Simulation summary

Crystal; Symmetry; Case; Functional; Remark; Atomic volume [Å³/atom]; observed
orthorhombic SiS2; -; -; PET-MAD-S 1.6+D3(BJ) (machine-learned potential); -; 24.6; volume = 24.65 Å³/atom (diffraction)
Li2Ta2P3Cl3; Amm2, no. 38; -; MACE-MPA-0 (machine-learned potential); doubtful: it relaxed to a cell whose proportions differ from the given one's by over 8%; 18.5; -
TaTiWMo; Pmmn, no. 59; -1.5% strain applied along the [100] axis; MACE-MPA-0 (machine-learned potential); -; 16.4; -
L10 MnNi; -; 6 GPa; PBE; doubtful: the run may have ended in a false, metastable or unconverged electronic or spin state; 11.2; MnNi (P4/mmm) at ambient pressure: volume = 11.89 Å³/atom (diffraction)